formula; space group; method; volume per atom [Å^3/atom]; measured
Zn2MgP2; P-3m1, trigonal; r2SCAN meta-GGA; 17.3; -
BaAu2SiSe4; I222; HSE06 hybrid DFT; 28.2; -
IrSnSe; Pbca, orthorhombic; optB86b-vdW; 20.2; -
Sn9Au7Sr4; P-4m2, tetragonal; r2SCAN meta-GGA; 25.8; -
IrRu7O16; Immm, orthorhombic; r2SCAN meta-GGA; 10.5; -
CaF2; Fm-3m; PBE0; 13.6; volume = 13.58 Å³/atom (diffraction)
Sc2SbS; Pnma, orthorhombic; r2SCAN+rVV10; 21.9; -
Ti5HfC3; C2/m, monoclinic; r2SCAN meta-GGA; 13.7; -
rock-salt YBi; Fm-3m; DFT (PBEsol); 30.4; -
InBiO4; P2/c, monoclinic; HSE06+D3; 12.7; -
OsReNb2; Fm-3m, cubic; r2SCAN meta-GGA; 16.1; -
ZrHf2N; P63/mmc, hexagonal; r2SCAN meta-GGA; 17.5; -
GaV6Ge; Pm-3, cubic; r2SCAN meta-GGA; 13.6; -
In31AuSb32; P-43m, cubic; r2SCAN+rVV10; 34.5; -
Au5CuSi; P4/mmm, tetragonal; r2SCAN meta-GGA; 16.8; -
Sn3FeCu2S8; R-3m, rhombohedral; r2SCAN+rVV10; 19.1; -